Computed values

PBEsol predicts that MgZrIrRh [P-42m] has an incompressibility of 174 GPa.
HSE06+D3 gives AgH4WNO4 [I-4] a theoretical density of 4.025 g/cc, an average nearest-neighbour interatomic distance of 1.502 Å, a cell parameter a of 7.161 Å, a lattice constant c of 6.013 Å and a mean radius of the first coordination shell around the oxygen site of 1.785 Å.
PBEsol+DMFT predicts that cubic ZrRuMnAl [F-43m] (-1.6% uniaxial deformation along [001]) has a maximum PM-phase persistent d-shell moment of 2.203 μ_B and a largest instantaneous d-electron local moment of 2.718 μ_B.
PBEsol gives tetragonal Co2AgCu2 [I4mm] a mean density of states in a window of roughly ±0.2 eV centred on EF of 0.629 states/eV per atom, a spin polarization near the Fermi level of -45.95 % and a maximum atom-resolved spin moment of 1.588 μ_B.
rMS-RPBEl gives monoclinic SiSSe [P21/c] (-1% uniaxial deformation along [001]) (remark: doubtful) an electron band mass of 0.73 mₑ.
HSE06 predicts that AlAu3O6 [C2/m] (-0.5% uniaxial strain along [010]) has a maximum distance from Al to its first-shell neighbors of 1.962 Å and a mean strain normal to the load axis of 0.193 %.
HSEsol gives C7H7IN2S [P-1] (at 2 GPa) an electron band mass of 2.38 mₑ.
r²SCAN predicts that trigonal Rh4NiCu5 [P3m1] ((0001) in-plane biaxial strain of +1%, no out-of-plane cell relaxation) has a net magnetic moment μ of 0.15 μB/atom.
HSE06 predicts that rhombohedral Zn2Pb3S3Se2 [R-3m] has a computed band gap Eg of 0.58 eV.
SevenNet-l3i5 (machine-learned potential) predicts that rhombohedral SbGaF6 [R-3] has a volume of 15.7 Å³/atom.
rev-vdW-DF2 predicts that monoclinic TiSnPtTe6 [Cm] (-3.6% (010) biaxial strain) has a mean density of states in a window of roughly ±0.2 eV centred on EF of 0.387 states/eV per atom and a mean in-plane stress σ∥ (positive = tensile) of -2.669 GPa.
PET-OMat-S (machine-learned potential) predicts that tetragonal Ti3NbCu2 [P4/mmm] (+2.4% (100) biaxial strain) has an E_strain of 1.617 meV/atom and a mean in-plane stress σ∥ (positive = tensile) of 0.435 GPa.
r²SCAN gives tetragonal Mg2Sc2Au [I4/mmm] a ΔHf of -0.38 eV atom⁻¹.
HSE06 predicts that NiPdSn2S6 [Cm] (on the lattice of PdPtSn2S6) has a computed band gap Eg of 1.94 eV.
r²SCAN gives V5AlC2 [P-6m2] a theoretical density of 5.407 g/cc, an average nearest-neighbour interatomic distance of 2.191 Å, a cell parameter a of 2.850 Å, a lattice constant c of 13.35 Å and a mean radius of the first coordination shell around the vanadium site of 2.407 Å.
PET-OMat-S (machine-learned potential) gives Sr2GaSe4 [P21/c] (remark: without LO-TO splitting) a highest optical phonon frequency at Γ of 270 1/cm.
LDA predicts that trigonal Sr5PbTe6 [P-31m] has a ΔHf of -1.57 eV atom⁻¹.
optB88-vdW gives monoclinic ordered Ga0.25In0.75P0.5Sb0.5 [Pm] (remark: doubtful: it includes the strain energy of another functional's geometry) a ΔHf of -0.09 eV atom⁻¹.
LAK gives SrHg2InBi [C2/m] (+2% biaxial strain in the (010) plane, other dimensions held) (remark: doubtful) a mean density of states in a window of roughly ±0.2 eV centred on EF of 0.196 states/eV per atom.
r²SCAN predicts that orthorhombic Ta5Rh [Cmmm] (+3% uniaxial deformation along [100]) has an E_strain of 7.238 meV/atom and a σ_uniaxial (tensile > 0) of 4.800 GPa.
BEEF-vdW predicts that cubic TiCo [Pm-3m] (-3.6% strain along [111], no Poisson relaxation) has a σ_uniaxial (tensile > 0) of -10.25 GPa.
BEEF-vdW gives trigonal Zr3Br2Cl4 [P3m1] a computed band gap Eg of 0.52 eV.
CHGNet 0.3.0 (machine-learned potential) gives tetragonal Ba2Fe2OSe2Cl2 [I4/mmm] a Hill-averaged shear modulus GH of 15.95 GPa, an E_VRH of 43.86 GPa, a C11 of 83.08 GPa, a C12 of 66.76 GPa, a C13 of 41.67 GPa and a C33 of 69.69 GPa.
r²SCAN predicts that tetragonal HgZn6Te7 [I-4m2] has an electron band mass of 0.10 mₑ.
In experiments on Co2Si (Pnma), the volume is 10.89 Å³/atom (diffraction). PBEsol predicts that Co2Si [P63/mmc] has a volume of 10.4 Å³/atom.
MACE-MPA-0 (machine-learned potential) predicts that hexagonal Ga4SiC4 [P63mc] (-0.75% (0001) biaxial strain) has a volume of 12.0 Å³/atom.
When unstrained KNbO3 (Amm2) is measured, the refractive index is 2.3. HISS gives KNbO3 [Pm-3m] (+0.5% uniaxial strain along [001]) an onset energy of strong light absorption (abs. coeff. 10/μm) of 4.416 eV, a reflectance R at λ = 589 nm of 14.66 %, a real part of the complex refractive index at 589 nm of 2.241, an absorption index k at 589 nm of 0.000, a real part of the complex refractive index at 193 nm of 2.350 and an absorption index k at 193 nm of 1.333.
PBEsol predicts that orthorhombic Co3Cu3Al2 [Amm2] has a maximum distance from Al to its first-shell neighbors of 2.561 Å.
r²SCAN+rVV10 gives orthorhombic LaLuTa2N4O2 [Fmm2] (remark: doubtful: it includes the strain energy of another functional's geometry) a ΔHf of -2.23 eV atom⁻¹.
SCAN predicts that tetragonal FeIr2Al4 [P42/mmc] has a mean density of states in a window of roughly ±0.4 eV centred on EF of 0.265 states/eV per atom.
optB88-vdW predicts that VHf2SSe5 [Cm] has a net magnetic moment μ of 0.12 μB/atom.
HISS predicts that C6H10Cl4N4Pt [P-1] (at 2 GPa) has an electron band mass of 2.44 mₑ.